2H-silicon carbide, starting prototype: wurtzite
functional: DFT (PBE)
formation energy: -0.2 eV/atom
measured: SiC (β, cubic, F-43m): formation enthalpy = -65.3 kJ/mol (298 K)

TiMo$_2$ [Fmmm, No. 69], biaxial ε$_∥$ = +1.5%, (010) plane
functional: DFT (PBE)
volume: 16 Å³/atom

PdPt$_2$NiSi$_4$ [Pm, No. 6], shear strain of +4.5% between the [001] and [100] directions
functional: optB88-vdW
density of states within about 0.2 eV of the Fermi level: 0.283 states/eV per atom

NaSbTe$_2$ [P4/mmm, No. 123]
functional: DFT (PBEsol)
bulk modulus: 44 GPa

Mg$_5$Au [R32, No. 155]
functional: r2SCAN meta-GGA
lattice constant a: 5.302 Å
lattice constant c: 14.67 Å
density: 4.442 g/cm³
mean distance to the nearest neighbour: 3.006 Å

YNiCu [Imma, No. 74]
functional: DFT (PBE)
remark: doubtful
lattice constant a: 5.123 Å

EuScMn$_4$P$_4$ [P2/m, No. 10], +2.4% uniaxial deformation along [010]
functional: DFT (PBEsol)
longest distance from P to its first shell of neighbours: 2.297 Å
mean transverse strain: -0.822 %

GePb$_3$C$_3$Sn [R3m, No. 160]
functional: PET-OMAD-S (machine-learned potential)
elastic constant C11: 121.3 GPa
elastic constant C12: 47.71 GPa
elastic constant C13: 59.58 GPa
elastic constant C33: 91.05 GPa
elastic constant C44: -11.00 GPa

lead(II) oxide, nanosheet, ε$_{biax}$ = +1.5% in plane
functional: HSE06@PBE
calculated band gap: 3.8 eV

NiFe [Pm-3m, No. 221]
functional: DFT (PBE)
density of states within about 0.2 eV of the Fermi level: 1.599 states/eV per atom
mean Fermi velocity: 2.667 10⁵ m/s
spin polarisation near the Fermi level: -78.51 %
largest spin moment on one atom: 2.806 μB
measured: NiFe (alloy, Fm-3m): ordered moment = 2.6 μB (for Fe, neutron diffuse scattering)

Co5Cu3 [Fmm2]
functional: SevenNet-0 (machine-learned potential)
volume: 11 Å³/atom

In2CTe [R3m], +1% biaxial strain in the (0001) plane
functional: DFT (PBEsol)
density of states within about 0.2 eV of the Fermi level: 0.017 states/eV per atom
energy relative to the unstrained cell: 1.924 meV/atom
mean in-plane stress, positive in tension: 1.308 GPa

SrSbSe3 [R-3]
functional: PBE+D3(BJ)
electron effective mass: 0.71 m_e

TaSnPtS$_6$ [P3m1, No. 156], at 2 gigapascals
functional: vdW-DF-cx
volume: 19 Å³/atom

zirconium titanate [Pmma, No. 51], -0.75% uniaxial deformation along [010]
functional: rigid-ion Morse (force field)
energy relative to the unstrained cell: 0.854 meV/atom
uniaxial stress, positive in tension: -2.830 GPa

Mo$_2$S$_3$Se [P-3m1, No. 164]
functional: r²SCAN+D3(BJ)
lattice constant a: 3.201 Å
lattice constant c: 24.99 Å
density: 5.497 g/cm³
mean distance to the nearest neighbour: 2.423 Å

La$_2$CrAlO$_6$ [R-3, No. 148]
functional: DFT (PBE)
electron effective mass: 1.71 m_e

ZnNiC$_2$O$_6$ [R-3, No. 148]
functional: DFT (PBEsol)
largest spin moment on one atom: 1.610 μB

WMo$_3$O$_{12}$ [Pm, No. 6]
functional: rVV10
electron effective mass: 0.96 m_e

W3Ge2Si4 [C2/m], +4.5% shear strain between [001] and [010]
functional: SevenNet-0 (machine-learned potential)
energy relative to the unstrained cell: 4.317 meV/atom
shear stress: 2.188 GPa

Na2VMoO4 [C2/m], +1.5% biaxial strain in the (010) plane
functional: DFT (PBEsol)
remark: doubtful
magnetic moment: 0.1 μB/atom

Ge$_5$Si$_9$ [R3m, No. 160]
functional: DFT (PBE)
lattice constant a: 3.932 Å
lattice constant c: 67.40 Å
density: 3.401 g/cm³
mean distance to the nearest neighbour: 2.395 Å
shortest distance from Si to its first shell of neighbours: 2.365 Å
longest distance from Si to its first shell of neighbours: 2.428 Å

NiAg [P-6m2, No. 187]
functional: DFT (PBE)
density: 9.611 g/cm³
mean distance to the nearest neighbour: 2.728 Å
lattice constant a: 2.733 Å
lattice constant c: 4.450 Å
mean distance from the Ni site to its 12 nearest neighbours: 2.730 Å

SnCdSSe [Pmm2, No. 25]
functional: revPBE
lowest optical phonon at the zone centre (negative if imaginary): 39.49 cm⁻¹

tin dioxide [P6$_2$22, No. 180]
functional: MS2
electron effective mass: 0.35 m_e
measured: SnO2 (P42/mnm): electron mass = 0.3 m_e (density-of-states)

K2NiF4-type Sr$_2$ZrO$_4$, biaxially strained by -4.5% in the (001) plane, cell otherwise fixed
functional: DFT (PBEsol)
energy relative to the unstrained cell: 70.39 meV/atom
mean in-plane stress, positive in tension: -18.38 GPa

Sc$_3$GaO$_6$ [R3, No. 146], at 8 gigapascals
functional: DFT-LDA
remark: doubtful
hole mass (harmonic mean over directions): 1.363 m_e

BaCaF$_2$Br$_2$ [R3m, No. 160]
functional: DFT (PBEsol)
density: 4.055 g/cm³
mean distance to the nearest neighbour: 2.628 Å
lattice constant a: 4.183 Å
lattice constant c: 30.41 Å
mean distance from the Br site to its first shell of neighbours: 3.293 Å

Ag$_2$BrI [C2/m, No. 12], shear strain of +3.6% between the [010] and [100] directions
functional: GFN1-xTB (tight binding)
energy relative to the unstrained cell: 2.395 meV/atom
shear stress: 0.787 GPa

tin(II) iodide, nanosheet
functional: DFT (PBE)
ionization potential: 6.0 eV

BaPbSn2O6 [Amm2], +1% biaxial strain in the (001) plane, other dimensions held
functional: DFT (PBEsol)
lowest optical phonon at the zone centre (negative if imaginary): -39.27 cm⁻¹

Cr3Si [Fm-3m]
functional: DFT-LDA
remark: doubtful
density of states within about 0.2 eV of the Fermi level: 0.827 states/eV per atom
mean Fermi velocity: 2.870 10⁵ m/s
spin polarisation near the Fermi level: -3.24 %
largest spin moment on one atom: 0.877 μB